Computed values

According to DFT-r2SCAN, ordered chalcopyrite SnZnP2 (remark: of the electrons alone, at long wavelengths) has an index of refraction (n) of 3.24 and a birefringence Δn of 0.0105.
At the BLYP level, olivine FeLiPO4 shows a static εr of 11.6.
At the DFT-r2SCAN level, Mo3Zn2O8 (P6_3mc) shows a cohesion energy of 5.25 eV atom⁻¹.
Experiment gives Fe2Ca2O5 (Pnma) a = 5.425, b = 14.784, c = 5.593 Å (300 K, diffraction, on the paper's own axes). According to optB86b-vdW, brownmillerite Fe2Ca2O5 has an a-axis length of 5.426 Å, a cell parameter along the b axis of 14.693 Å and a unit-cell edge length c of 5.538 Å.